Formula  Space group  Method  Remark  ω_max(Γ) [cm⁻¹]  expt.
double perovskite Ba2MgWO6  Fm-3m  r²SCAN+rVV10  without LO-TO splitting  819  highest zone-centre phonon 813 cm⁻¹ (powder, Raman)